Calculated properties

alpha-Ti3C2Si
functional: DFT-PBE
lattice parameter a: 3.073 Å
lattice constant c: 17.73 Å
mass density: 4.482 g cm⁻³
avg. NN distance rNN: 2.210 Å
shortest C–X distance (X in the first shell): 2.092 Å
longest C–neighbour distance in the first coordination sphere: 2.189 Å
lab value: a = 3.07, c = 17.67 Å, density = 4.52 g/cm³ (theoretical density from lattice parameters)

SnGe3 (P6_3mc, no. 186)
functional: DFT-PBE
lattice parameter a: 4.229 Å
lattice constant c: 13.89 Å
mass density: 5.195 g cm⁻³
avg. NN distance rNN: 2.540 Å

RuCoPtAg (Pmmm, no. 47), 4.5 GPa
functional: DFT-PBEsol
lattice parameter a: 3.719 Å
length of lattice vector b: 3.803 Å
lattice constant c: 3.883 Å
mass density: 14.00 g cm⁻³
avg. NN distance rNN: 2.660 Å
shortest Ru–X distance (X in the first shell): 2.660 Å

SrZrO2S (P4/mmm, no. 123)
functional: DFT-PBEsol
lattice parameter a: 4.135 Å
lattice constant c: 5.119 Å
mass density: 4.608 g cm⁻³
avg. NN distance rNN: 2.337 Å

GdCo6Ge6 (Cmcm, no. 63)
functional: PBE+U
lattice parameter a: 7.877 Å
length of lattice vector b: 17.68 Å
lattice constant c: 5.113 Å

WMo2Si6 (C222, no. 21), -0.8% strain applied along the [001] axis
functional: DFT-r2SCAN
lattice parameter a: 4.596 Å
length of lattice vector b: 7.956 Å
lattice constant c: 6.536 Å
mass density: 7.562 g cm⁻³
avg. NN distance rNN: 2.542 Å
shortest Si–X distance (X in the first shell): 2.532 Å

Cs2MnSnTe4 (Fddd), +2.4% uniaxial strain along [010]
functional: DFT-PBE
lattice parameter a: 6.780 Å
length of lattice vector b: 16.22 Å
lattice constant c: 26.01 Å
mass density: 4.411 g cm⁻³
avg. NN distance rNN: 3.078 Å
shortest Cs–X distance (X in the first shell): 3.982 Å
lab value: Cs2MnSnTe4 (Fddd): a = 6.819, b = 15.063, c = 25.967 Å (diffraction, on the paper's own axes)

MnFeCo2Ni4 (Pmm2, no. 25), +3.6% strain applied along the [001] axis
functional: DFT-PBEsol
lattice parameter a: 3.452 Å
length of lattice vector b: 3.461 Å
lattice constant c: 7.231 Å
mass density: 8.908 g cm⁻³
avg. NN distance rNN: 2.444 Å
shortest Fe–X distance (X in the first shell): 2.444 Å

Zr6AlSb (C2/m, no. 12)
functional: DFT-PBEsol
lattice parameter a: 10.21 Å
length of lattice vector b: 4.230 Å
lattice constant c: 8.619 Å
mass density: 6.849 g cm⁻³
avg. NN distance rNN: 2.999 Å
conventional unit cell angle β: 114.9 deg

cubic CsMnF3
functional: DFT-PBEsol
lattice parameter a: 4.288 Å
mass density: 5.156 g cm⁻³
avg. NN distance rNN: 2.322 Å
lab value: a = 4.328 Å (3C perovskite, X-ray diffraction)

AlBN2 (Pmmn), at 1.5 GPa
functional: rev-vdW-DF2
lattice parameter a: 2.765 Å
length of lattice vector b: 5.270 Å
lattice constant c: 5.055 Å
mass density: 2.967 g cm⁻³
avg. NN distance rNN: 1.557 Å
shortest N–X distance (X in the first shell): 1.458 Å

Cu2NiSn (Pmmn, no. 59), ε_biax = +1.5% in the (001) plane
functional: DFT-PBEsol
lattice parameter a: 4.337 Å
length of lattice vector b: 5.311 Å
lattice constant c: 4.669 Å
mass density: 9.404 g cm⁻³
avg. NN distance rNN: 2.595 Å
shortest Ni–X distance (X in the first shell): 2.598 Å

Pt7NiGe4Si4 (Pm), +1.5% biaxial strain in the (001) plane
functional: DFT-PBE
lattice parameter a: 5.768 Å
length of lattice vector b: 3.696 Å
lattice constant c: 12.01 Å
mass density: 11.85 g cm⁻³
avg. NN distance rNN: 2.445 Å
shortest Ge–X distance (X in the first shell): 2.504 Å

MgSn5O6 (Cm), at 3 GPa
functional: r²SCAN+D3(BJ)
lattice parameter a: 10.40 Å
length of lattice vector b: 5.317 Å
lattice constant c: 6.980 Å
mass density: 6.236 g cm⁻³
avg. NN distance rNN: 2.098 Å
shortest O–X distance (X in the first shell): 1.983 Å

AlTaO4 (P-4m2, no. 115), 3 GPa
functional: DFT-PBEsol
lattice parameter a: 3.374 Å
lattice constant c: 5.069 Å
mass density: 7.823 g cm⁻³
avg. NN distance rNN: 1.906 Å
shortest distance between aluminum and a neighbouring atom: 1.905 Å
lab value: AlTaO4 (alumotantite, Pbcn) at ambient pressure: density = 7.47 g/cm³

ω-Zr (P6/mmm)
functional: DFT (LDA)
lattice parameter a: 4.926 Å
lattice constant c: 3.088 Å
mass density: 7.004 g cm⁻³
avg. NN distance rNN: 2.925 Å
lab value: a = 5.036, c = 3.109 Å (ω, 298 K, metastable, retained after high pressure), density = 6.59 g/cm³ (ω)

Nb4VN5 (I4/mmm, no. 139)
functional: DFT-PBEsol
lattice parameter a: 3.056 Å
lattice constant c: 21.79 Å
mass density: 8.042 g cm⁻³
avg. NN distance rNN: 2.125 Å
shortest Nb–X distance (X in the first shell): 2.166 Å
longest Nb–neighbour distance in the first coordination sphere: 2.283 Å

AgInAsCl (P3m1), -2% biaxial strain in the (0001) plane
functional: DFT-r2SCAN
lattice parameter a: 4.201 Å
lattice constant c: 7.185 Å
mass density: 5.037 g cm⁻³
avg. NN distance rNN: 2.544 Å
shortest Ag–X distance (X in the first shell): 2.505 Å
longest Ag–neighbour distance in the first coordination sphere: 2.732 Å

In2NSb (Cm, no. 8), -3.6% strain applied along the [100] axis
functional: DFT-PBEsol
lattice parameter a: 12.72 Å
length of lattice vector b: 3.945 Å
lattice constant c: 7.380 Å
mass density: 6.643 g cm⁻³
avg. NN distance rNN: 2.320 Å
shortest N–X distance (X in the first shell): 2.150 Å

HfNb4C2N3 (R3m, no. 160)
functional: DFT-PBEsol
lattice parameter a: 3.133 Å
lattice constant c: 38.50 Å
mass density: 9.379 g cm⁻³
avg. NN distance rNN: 2.200 Å
shortest N–X distance (X in the first shell): 2.180 Å
longest N–neighbour distance in the first coordination sphere: 2.260 Å

Hf3ZrO8 (Pmm2)
functional: DFT-PBEsol
lattice parameter a: 3.572 Å
length of lattice vector b: 7.142 Å
lattice constant c: 5.169 Å
mass density: 9.504 g cm⁻³
avg. NN distance rNN: 2.064 Å
shortest Hf–X distance (X in the first shell): 2.061 Å

TiVSi4 (F222), at 6 GPa
functional: DFT-PBE
lattice parameter a: 4.636 Å
length of lattice vector b: 8.007 Å
lattice constant c: 8.383 Å
mass density: 4.507 g cm⁻³
avg. NN distance rNN: 2.477 Å
shortest Ti–X distance (X in the first shell): 2.494 Å

MnCo2 (P-3m1, no. 164), 5 GPa
functional: DFT (LDA)
lattice parameter a: 2.381 Å
lattice constant c: 5.853 Å
mass density: 9.983 g cm⁻³
avg. NN distance rNN: 2.369 Å
shortest Mn–X distance (X in the first shell): 2.369 Å
longest Mn–neighbour distance in the first coordination sphere: 2.381 Å

Fe2O3 (R-3c, no. 167)
functional: DFT-PBE
lattice parameter a: 4.772 Å
lattice constant c: 13.31 Å
mass density: 6.061 g cm⁻³
avg. NN distance rNN: 1.895 Å
shortest Fe–X distance (X in the first shell): 1.895 Å
longest Fe–neighbour distance in the first coordination sphere: 1.962 Å
lab value: a = 5.036, c = 13.749 Å (α, hematite), density = 5.2 g/cm³ (hematite, 298 K)